First-principles data

Task: estimate the CHGNet 0.3.0 (machine-learned potential) result for TiPtAl2 [Fm-3m] (+0.5% uniaxial strain along [110]).
Answer: average volume per atom 15 Å3/atom

Q: What does WC give for wurtzite InN [P63mc]?
A: The average volume per atom is 16 Å3/atom.
Experimentally, it has a volume of 15.39 Å³/atom (diffraction).

Q: What does PET-MAD-S 1.6 (machine-learned potential) give for AgPtRu<sub>2</sub> [P3m1]?
A: The average volume per atom is 15 Å3/atom.

Q: What does DFT-LDA give for BAs (boron arsenide) [P-6m2]?
A: The average volume per atom is 18 Å3/atom.
Experiment gives BAs (F-43m) a volume of 13.63 Å³/atom (diffraction).

Task: estimate the rev-vdW-DF2 result for ordered GeS<sub>0.25</sub>Se<sub>0.75</sub> [Pm] (-0.8% biaxial strain in the (001) plane).
Answer: average volume per atom 23 Å3/atom

Task: estimate the PET-OMat-S (machine-learned potential) result for ordered Mo<sub>0.5</sub>W<sub>0.5</sub>Co<sub>2</sub> [P-6m2].
Answer: average volume per atom 12 Å3/atom

Q: What does Stillinger-Weber (force field) give for CdHg4S5 [I-4m2]?
A: The average volume per atom is 25 Å3/atom.

Q: What does PET-OMAD-S (machine-learned potential) give for W<sub>2</sub>Ta [I4/mmm]?
A: The average volume per atom is 16 Å3/atom.

Task: estimate the r²SCAN result for RuAl2 [Fddd].
Answer: average volume per atom 14 Å3/atom

Q: What does PET-OMat-S (machine-learned potential) give for AgCu2AuSn2 [I4mm] (at 1.5 GPa)?
A: The average volume per atom is 18 Å3/atom.

Q: What does GGA-PBE give for MoHfCN [P3m1]?
A: The average volume per atom is 11 Å3/atom.

Task: estimate the GGA-PBE result for γ-tellurium dioxide (+1.6% uniaxial strain along [100]).
Answer: average volume per atom 17 Å3/atom
In experiments on unstrained TeO2 (P212121), the volume is 15.23 Å³/atom (diffraction).

Task: estimate the GGA-PBEsol result for AlGaSbAs [R3m].
Answer: average volume per atom 26 Å3/atom

Q: What does PET-MAD-S 1.6 (machine-learned potential) give for Sr2MgWO6 [I4/m]?
A: The average volume per atom is 12 Å3/atom.

Task: estimate the GGA-PBEsol result for Lu<sub>2</sub>YLaO<sub>6</sub> [R32].
Answer: average volume per atom 14 Å3/atom

Task: estimate the GGA-PBE result for cubic BaZrO3 [Pm-3m].
Answer: average volume per atom 15 Å3/atom
Experimentally, BaZrO3 (Pm-3m) has a volume of 14.73 Å³/atom (diffraction).

Q: What does GGA-PBE give for CdSnTeSe [Cm]?
A: The average volume per atom is 29 Å3/atom.

Task: estimate the GGA-PBEsol result for L12 FeNi3 [Pm-3m] (+1% uniaxial strain along [111]).
Answer: average volume per atom 11 Å3/atom
In experiments on unstrained FeNi3 (Pm-3m), the volume is 11.14 Å³/atom (diffraction).

Q: What does PET-OMat-S (machine-learned potential) give for Cu2CoSnSe4 [I-42m]?
A: The average volume per atom is 23 Å3/atom.
Experiment gives Cu2CoSnSe4 (I-42m) a volume of 22.72 Å³/atom (diffraction).

Task: estimate the GGA-PBEsol result for Heusler MnNi2Ge [Fm-3m] (+1.5% uniaxial strain along [001]).
Answer: average volume per atom 12 Å3/atom

Task: estimate the GGA-PBEsol result for CoYSrO<sub>4</sub> [I4mm].
Answer: average volume per atom 12 Å3/atom

Q: What does MACE-MPA-0 (machine-learned potential) give for bronze-phase titanium dioxide?
A: The average volume per atom is 12 Å3/atom.
In experiments on TiO2 (P42/mnm), the volume is 10.41 Å³/atom (diffraction).

Q: What does GGA-PBEsol give for ordered Ta<sub>0.5</sub>Nb<sub>0.5</sub>N [P3m1]?
A: The average volume per atom is 13 Å3/atom.

Q: What does GGA-PBE give for PbNaKN<sub>2</sub> [P-4m2] (-0.75% uniaxial strain along [110])?
A: The average volume per atom is 22 Å3/atom.

Q: What does vdW-DF-C09 give for ZrAg<sub>2</sub>BaTe<sub>4</sub> [Cmm2]?
A: The average volume per atom is 32 Å3/atom.

Q: What does GGA-PBE give for ordered Sn<sub>0.25</sub>Ge<sub>0.5625</sub>Si<sub>0.1875</sub> [Cm] (-3% biaxial strain in the (100) plane)?
A: The average volume per atom is 25 Å3/atom.

Q: What does GGA-PBEsol give for Pb3SiGe4 [P3m1] (-0.75% uniaxial strain along [1-100])?
A: The average volume per atom is 29 Å3/atom.

Q: What does GGA-PBE give for ordered W<sub>0.125</sub>Mo<sub>0.875</sub>N [P3m1]?
A: The average volume per atom is 10 Å3/atom.

Task: estimate the GGA-PBEsol result for Hg7ZnSe3Te5 [R3m] (+2.25% biaxial strain in the (0001) plane).
Answer: average volume per atom 32 Å3/atom

Task: estimate the PET-OMat-S (machine-learned potential) result for Ag4SbAs [P4mm] (-3% uniaxial strain along [100]).
Answer: average volume per atom 20 Å3/atom

Q: What does GGA-PBEsol give for IrFe<sub>7</sub> [P-6m2] (at 4 GPa)?
A: The average volume per atom is 10 Å3/atom.

Q: What does PET-OMat-S (machine-learned potential) give for W2MoO9 [Cmmm] (-1.5% uniaxial strain along [010])?
A: The average volume per atom is 15 Å3/atom.